CrSeBr (space group C2/m, #12), on the lattice of CrTeBr / TPSSh / calculated band gap 1.63 eV
gamma-Fe / AM05 / volume 11.3 Å³/atom [experiment: volume = 11.58 Å³/atom (diffraction)]
Cd3PbTe4 (space group Pm-3m, #221) / MACE-MPA-0 (machine-learned potential) (remark: without LO-TO splitting) / highest zone-center phonon 94 cm-1
NbTiCo10 (space group R-3, #148) / BEEF-vdW (remark: doubtful) / volume 11.8 Å³/atom
Ni6Pd2Sn3Sb (space group Pmm2, #25), +0.5% uniaxial strain along [001] / rMS-RPBEl / density of states within about 0.4 eV of the Fermi level 0.653 states/eV per atom
V6MoFe (space group P4/mmm, #123) / DFT (PBEsol) / volume 12.7 Å³/atom
YOBr (space group P4/nmm) / rev-vdW-DF2 / volume 20.2 Å³/atom
VSn2SSe5 (space group P3m1, #156) / DFT-LDA / density of states within about 0.2 eV of the Fermi level 0.389 states/eV per atom / spin polarisation near the Fermi level 69.10 % / largest spin moment on one atom 1.366 μB